compound	symmetry	case	method	remark	mean atomic volume [Å^3/atom]	expt.
He	Im-3m	-	rVV10	doubtful: two programs disagree under rVV10	15.1	-
AuLa3N3	P4/mmm, tetragonal	+0.75% uniaxial strain along [100]	HSE03+SOC	-	18.4	-
Pb$_2$CGe	R3m	uniaxially strained by -0.75% along [0001]	GGA-PBEsol	-	24.5	-
Ru$_5$Al$_2$	R-3m	-	GGA-PBEsol	-	13.6	-
CsCl-type RhIn	-	uniaxially strained by +0.5% along [111]	r2SCAN meta-GGA	-	16.6	unstrained RhIn (Pm-3m): volume 16.32 Å³/atom (diffraction)
tetragonal CHN	I4mm	at 2 GPa	rev-vdW-DF2	-	10.8	-
CoPd	Pmma	-	MEAM (force field)	-	12.9	-
L21 NbCo$_2$Al	-	uniaxially strained by -0.5% along [001]	vdW-DF2	-	13.9	-
Si$_2$HCl$_5$	P2$_1$/c	uniaxially strained by +3.6% along [001]	r²SCAN+D3(BJ)	-	26.7	-
double perovskite LiLa$_2$RuO$_6$	-	-	r2SCAN meta-GGA	-	12.3	volume 12.20 Å³/atom (diffraction)
cubic perovskite BaNbO$_3$	Pm-3m	at p = 6 GPa	vdW-DF-cx	-	13.3	BaNbO3 (Pm-3m) at ambient pressure: volume 13.18 Å³/atom (diffraction)
DyEu$_2$Fe$_6$Sn$_5$	Immm	-	PBE+U	-	20.4	-
BeAg2GeS4	I-4	-	HSE06 hybrid DFT	-	19.8	-
MoRh	P4/mmm	-0.8% biaxial strain parallel to (001)	GGA-PBEsol	-	14.1	-
PtNiAl$_2$	I-4m2	-	DFT-LDA	-	12.8	-
MgHg2Be2Se5	I-4m2	-	r2SCAN meta-GGA	-	23.5	-